crystal, symmetry, system, theory, remark, result, experiment
Ge2Sc2S5, P-3m1, -, rev-vdW-DF2, -, conduction-band effective mass 0.38 m_e, -
MoC, P63/mmc, -, PBEsol, doubtful, average Fermi velocity 3.593 10⁵ m/s, -
WTa3O8, Cmmm, +2% isotropic strain within the (001) plane, PBE, -, mean atomic volume 12 A^3/atom, -
B2NAs, P3m1, -, PBEsol, -, D(E) averaged from about 0.2 eV below to about 0.2 eV above E_F 0.053 states/eV per atom, -
Li6TeO6, R-3, +2.4% isotropic strain within the (0001) plane, PET-OMAD-S (machine-learned potential), -, mean atomic volume 10 A^3/atom, unstrained Li6TeO6 (R-3): volume = 9.70 Å³/atom (diffraction)
ordered Hg0.5Zn0.5Se, P-4m2, -, rev-vdW-DF2, -, theoretical bandgap 0.0 eV, -
ordered MoSi0.5Ge1.5, Pm, at 10 GPa, r²SCAN, -, length of lattice vector a 6.164 Å; lattice parameter b 3.368 Å; unit-cell edge length c 8.417 Å; mass density 8.323 g cm⁻³; average nearest-neighbor distance ⟨d_NN⟩ 2.524 Å; minimum distance from Ge to its nearest neighbors 2.455 Å, -
cubic BaZrO3, Pm-3m, relaxed from P4mm, MACE-MPA-0 (machine-learned potential), -, Voigt–Reuss–Hill shear modulus 85.48 GPa; Hill-averaged Young's modulus 215.4 GPa; C11 285.2 GPa; C12 81.89 GPa; C44 76.12 GPa; total-energy difference E − E_Pm-3m 0.00 meV per atom, "shear modulus = 103 GPa (cubic perovskite), Young's modulus = 240.5 GPa (polycrystal, 96% dense, 298 K)"